Simulation summary

C40 tantalum disilicide / PW91 / theoretical bandgap 0.00 eV; vs expt.: band gap 0 eV (a metal, no gap)